With DFT-r2SCAN, we obtain for Gd2Au5Al10Si2 in I4/mmm a largest spin moment within a sphere of 7.14 μB.
With DFT-r2SCAN, we obtain for Zr2CuAg in Pmma a resistivity times mean free path along worst axis of 14.9 ×10⁻¹⁶ Ω m².
With r²SCAN+U+rVV10, we obtain for CoMnO4 in Pmc21 a calculated least direct gap of 1.51 eV.
Calculations on NiPd5 in P-62m with DFT-r2SCAN yield a volume of 14.5 Å³ per atom.
With DFT-HSE06, we obtain for TlMgMnBr5 in C2/c a calculated band gap of 4.70 eV.
Calculations on TlYMgBr6 in P-31c with r²SCAN+rVV10 shifted to the HSE06 gap yield an onset of direct absorption at 1 per μm of 4.80 eV, a calculated onset above band gap of 0.32 eV, an onset of direct absorption at 10 per μm of 4.94 eV, a direct absorption at 589 nm of 0.00 per μm and an efficiency of an ideal solar cell 0.5 μm thick by direct absorption of 0.0 %.
With DFT-r2SCAN, we obtain for Zn4In in Cmcm an absorption of a small sphere in water (400 to 700 nm) of 4.0 μm²/μm³ and an absorption of a small sphere in water (700 to 1350 nm) of 1.3 μm²/μm³.
Calculations on Y2NiSn6 in Cmmm with DFT-r2SCAN yield an electrons per atom (filled shells, Y 4d) of 2.2, a band centre from the Fermi level (filled shells, Y 4d) of -2.21 eV, an electrons per atom (filled shells, Ni 3d) of 8.9, a band centre from the Fermi level (filled shells, Ni 3d) of -2.09 eV, an electrons per atom (filled shells, Sn 5s) of 1.4 and a band centre from the Fermi level (filled shells, Sn 5s) of -7.42 eV.
With r²SCAN+U, we obtain for TlMnCr2O8 in C2/m an electrons per atom (filled shells, Cr 3d) of 3.9, a band centre from the valence band top (filled shells, Cr 3d) of -4.39 eV, an electrons per atom (filled shells, O 2p) of 4.7 and a band centre from the valence band top (filled shells, O 2p) of -3.02 eV.
Calculations on ZrMn2Al5 in I4/mmm with DFT-r2SCAN yield a resistivity times mean free path along worst axis of 43.8 ×10⁻¹⁶ Ω m² and a spin polarisation of current of -18 %.
With r²SCAN+rVV10, we obtain for RhI2Br in C2/m a mean Bader basin volume (Rh) of 15.7 Å³, a mean Bader basin volume (I) of 37.3 Å³ and a mean Bader basin volume (Br) of 32.2 Å³.
With DFT-r2SCAN, we obtain for Ba2Co5P4 in C2/m a states at the Fermi level per eV per atom of its element (Ba 5d) of 0.26, a states at the Fermi level per eV per atom of its element (Co 3d) of 0.64 and a states at the Fermi level per eV per atom of its element (P 3p) of 0.23.
With r²SCAN+U+rVV10 shifted to the HSE06 gap, we obtain for Rb2V3Cl8 in C2/m a refractive index at 589 nm (perpendicular to the bc plane) of 1.71, a refractive index at 589 nm (along c) of 1.72 and a refractive index at 589 nm (along b) of 1.72.
With DFT-HSE06, we obtain for C6H12PON3 in R3m a calculated least direct gap of 5.59 eV and a calculated band gap with spin-orbit coupling of 5.44 eV.
Calculations on Rb3EuSi2O7 in P63/mmc with DFT-r2SCAN yield a volume of 16.7 Å³ per atom.
Calculations on Heusler ScCo2Sn with DFT-r2SCAN yield a volume of 15.0 Å³ per atom. Measurements on ScCo2Sn (Fm-3m) find a volume of 14.81 Å³/atom (diffraction).
With r²SCAN+U+rVV10, we obtain for Ag2MnI4 in P-42m a calculated least direct gap of 2.70 eV and a calculated band gap with spin-orbit coupling of 2.46 eV.
With r²SCAN+rVV10, we obtain for ordered Rb1.5K0.5LiBi in P3m1 a mean Bader basin volume (Rb) of 33.3 Å³, a mean Bader basin volume (K) of 26.1 Å³, a mean Bader basin volume (Li) of 5.6 Å³ and a mean Bader basin volume (Bi) of 83.2 Å³.
With r²SCAN + spin-orbit coupling, we obtain for LaTiVO6 in P3 a valence spin splitting of 0.00 meV, a valence spin splitting coefficient α of 0.07 eV Å, a conduction spin splitting of 4 meV and a conduction spin splitting coefficient α of 0.06 eV Å.
With DFT-r2SCAN, we obtain for LiBa4Bi3O12 in Im-3m an electron density of states mass of 0.33 m_e, an effective density of conduction states at 300 K of 4.7e+18 per cm³, a distance to the next conduction band of 3.59 eV, a hole mass of 2.7 m_e, a hole density of states mass of 6.4 m_e and an effective density of valence states at 300 K of 4e+20 per cm³.
Calculations on CrNi14Si in P4/mmm with DFT-r2SCAN yield a nearest neighbours (Ni–Ni) of 2.45 Å, a nearest neighbours (Ni–Si) of 2.46 Å and a nearest neighbours (Cr–Ni) of 2.47 Å.
With DFT-r2SCAN, we obtain for FeZn3 in Pm-3m a field gradient Vzz (Fe) of 0.00 ×10²¹ V/m², a field gradient Vzz (Zn) of 4.04 ×10²¹ V/m², a field gradient's asymmetry (Zn) of 0.00, a quadrupole coupling size (Zn) of 11.9 MHz and a highest NQR line (Zn) of 3.58 MHz.
Calculations on BaTiO3 in P21/m with DFT-r2SCAN yield an elastic constant (C44) of 21.1 GPa, an elastic constant (C55) of 11.7 GPa, an elastic constant (C66) of 19.7 GPa, an elastic constant (C15) of -1.3 GPa, an elastic constant (C25) of 2.5 GPa and an elastic constant (C35) of -3.5 GPa.
With r²SCAN+rVV10, we obtain for NaAlTe2 in I4/mcm a density of 4.42 g/cm³.